{"formula": "trigonal Ge₄Si₅Sn₃", "sg": "P31m, trigonal", "xc": "DFT-PBEsol", "density [g/cm³]": 4.467, "mean distance to the nearest neighbour [Å]": 2.466, "lattice constant a [Å]": 7.073, "lattice constant c [Å]": 6.754, "mean distance from Ge to its 4 nearest neighbours [Å]": 2.486, "mean distance from Si to its 4 nearest neighbours [Å]": 2.505}
{"formula": "Si4GeC2Sn", "sg": "Pm", "xc": "DFT-PBEsol", "density [g/cm³]": 4.181, "mean distance to the nearest neighbour [Å]": 1.973, "lattice constant a [Å]": 6.000, "lattice constant b [Å]": 3.429, "lattice constant c [Å]": 6.326, "β of the conventional cell [°]": 90.09}
{"formula": "tetragonal ordered Al₀.₅Ga₀.₅P", "sg": "P4̄m2, tetragonal", "xc": "DFT-PBE", "density [g/cm³]": 3.153, "mean distance to the nearest neighbour [Å]": 2.383, "mean distance from Al to its 4 nearest neighbours [Å]": 2.381, "mean distance from Ga to its 4 nearest neighbours [Å]": 2.389}
{"formula": "Al2B2PN3", "sg": "Fmm2", "xc": "DFT-PBEsol", "density [g/cm³]": 3.152, "mean distance to the nearest neighbour [Å]": 1.744, "lattice constant a [Å]": 5.960, "lattice constant b [Å]": 5.988, "lattice constant c [Å]": 8.772, "mean distance from N to its 4 nearest neighbours [Å]": 1.802}
{"formula": "hcp magnesium", "expt.": "density = 1.74 g/cm³ (hex)", "xc": "DFT-r2SCAN", "density [g/cm³]": 1.794, "mean distance from Mg to its 12 nearest neighbours [Å]": 3.169}
{"formula": "monoclinic GaInO₃", "sg": "Cm, monoclinic", "xc": "DFT-PBEsol", "density [g/cm³]": 6.417, "mean distance to the nearest neighbour [Å]": 1.944, "lattice constant a [Å]": 12.52, "lattice constant b [Å]": 3.230, "lattice constant c [Å]": 6.026, "β of the conventional cell [°]": 98.97}
{"formula": "trigonal Co₃Fe₄Ni₃Pd₂", "sg": "P321, trigonal", "xc": "DFT-PBE", "density [g/cm³]": 9.049, "mean distance to the nearest neighbour [Å]": 2.542, "lattice constant a [Å]": 4.485, "lattice constant c [Å]": 8.313, "mean distance from Fe to its 12 nearest neighbours [Å]": 2.573, "mean distance from Pd to its 12 nearest neighbours [Å]": 2.578}
{"formula": "rhombohedral GaO₃Sc", "sg": "R3̄, rhombohedral", "xc": "DFT-PBEsol", "density [g/cm³]": 5.098, "mean distance to the nearest neighbour [Å]": 1.968, "lattice constant a [Å]": 5.157, "lattice constant c [Å]": 13.80, "mean distance from Ga to its 6 nearest neighbours [Å]": 2.015}
{"formula": "Pt3Pd3SiGe2", "sg": "P-6", "xc": "DFT-PBEsol", "density [g/cm³]": 13.42, "mean distance to the nearest neighbour [Å]": 2.475, "lattice constant a [Å]": 6.513, "lattice constant c [Å]": 3.632, "mean distance from Si to its 9 nearest neighbours [Å]": 2.546, "mean distance from Ge to its 9 nearest neighbours [Å]": 2.602}
{"formula": "monoclinic AsGa₄In₄P₇", "sg": "Pm, monoclinic", "xc": "DFT-r2SCAN", "density [g/cm³]": 4.608, "mean distance to the nearest neighbour [Å]": 2.423, "lattice constant a [Å]": 9.877, "lattice constant b [Å]": 4.027, "lattice constant c [Å]": 9.889, "β of the conventional cell [°]": 109.3}
{"formula": "monoclinic Al₃As₂In₃P₃Sb", "sg": "Cm, monoclinic", "xc": "DFT-PBEsol", "density [g/cm³]": 4.364, "mean distance to the nearest neighbour [Å]": 2.452, "lattice constant a [Å]": 15.30, "lattice constant b [Å]": 4.141, "lattice constant c [Å]": 9.853, "β of the conventional cell [°]": 105.7}
{"formula": "CsH2PO4", "sg": "P21/m", "expt.": "density = 3.304 g/cm³ (298 K), a = 7.907, b = 6.388, c = 4.888 Å (monoclinic, paraelectric room-temperature phase, 300 K, powder X-ray diffraction, on the paper's own axes)", "xc": "DFT-PBE", "density [g/cm³]": 3.107, "mean distance to the nearest neighbour [Å]": 1.486, "lattice constant a [Å]": 4.954, "lattice constant b [Å]": 6.452, "lattice constant c [Å]": 7.997, "β of the conventional cell [°]": 106.0}